## Li2AuSb (No. 216)
PET-MAD-S 1.6 (machine-learned potential) results
V/N: 17.5 Å³/atom
measured: volume = 16.71 Å³/atom (diffraction)

## ZrSnS2Te2 (Cm)
HSE06+D3(BJ) results
DOS near E_F (about ±0.4 eV): 0.219 states/eV per atom

## AlB2-type YB2 (No. 191)
LDA (VWN) results
DOS near E_F (about ±0.4 eV): 0.350 states/eV per atom

## PdAl (Pnma)
SOGGA11 results
remark: doubtful: it includes the strain energy of another functional's geometry
formation enthalpy: -0.80 eV atom⁻¹
measured: PdAl (phase not stated): formation enthalpy = -185 kJ/mol, or -0.958 eV/atom

## ordered Hf2Zr1.5Ti1.5Rh (No. 166), 1 + 1 superlattice
DFT-r2SCAN results
formation enthalpy: -0.27 eV atom⁻¹

## VWIr4 (No. 10), 1 + 1 superlattice
DFT-r2SCAN results
DOS near E_F (about ±0.4 eV): 0.876 states/eV per atom

## ordered Rb0.5K0.5CuC2 (No. 115), 1 + 1 superlattice
PET-OMat-S (machine-learned potential) results
Hill shear modulus: 16.73 GPa
modulus of elasticity (Hill average): 43.13 GPa
frequency of the highest optical mode at Γ in the computed cell: 1969 cm-1
VRH Poisson's ratio: 0.289

## HgAsP (No. 51), 1 + 1 superlattice
HSE03 results
calculated band-gap energy: 0.00 eV